formula	symmetry	case	theory	remark	result	experiment
Zr₃GeO₈	P4/mmm	-	DFT (r2SCAN)	-	ΔHf -2.97 eV per atom	-
Mg₃ZnO₄	Cmmm	-	SevenNet-l3i5+D3(BJ) (machine-learned potential)	-	relative energy vs. the R3̄m polymorph -2.20 meV atom⁻¹	-
Ba₃ZrTi₂O₉	P4/mmm	under biaxial strain of -2.4% in the (001) plane	WC	-	me* 0.58 m_0	-
SbVS4	P3m1	-3% biaxial strain in the (0001) plane	DFT (LDA)	-	net magnetization 0.09 μ_B/atom	-
Zr3Ti3MoN7	Cm	-	MACE-MPA-0 (machine-learned potential)	-	ΔHf -1.51 eV per atom	-
MgZnSe₂	R3m	-	MACE-MPA-0+D3(BJ) (machine-learned potential)	-	bulk modulus B0 56 GPa	-
ScBP₂	P3̄m1	-	rVV10	-	mean atomic volume 15.5 Å³ per atom	-
MgZnSnSiO6	R3	-	rigid-ion Morse (force field)	without LO-TO splitting	top zone-centre optical mode 831 cm^-1	-
Ca₄PSbO	I4mm	-	DFT (PBE)	-	orientationally averaged effective hole mass (harmonic average) 0.339 m_0	-
LaNbO₄ (lanthanum niobate)	P4̄m2	in the unit cell of YNbO₄	DFT (PBEsol)	-	mean distance to the closest neighbouring atom 2.131 Å; ⟨d⟩ from the La site to its 4 NNs 2.270 Å	-
Ag₂PdP₂O₇	C2/c	under biaxial strain of +1% in the (010) plane	DFT (LDA)	-	mean atomic volume 13.0 Å³ per atom	unstrained Ag2PdP2O7 (C2/c): volume = 13.71 Å³/atom (293 K, diffraction)
Sb4Se3Te3	C2/m	-	r2SCAN+rVV10	-	calculated bandgap 0.00 eV	Sb2Se1.5Te1.5 (alloy): optical gap = 0.09 eV (optical properties)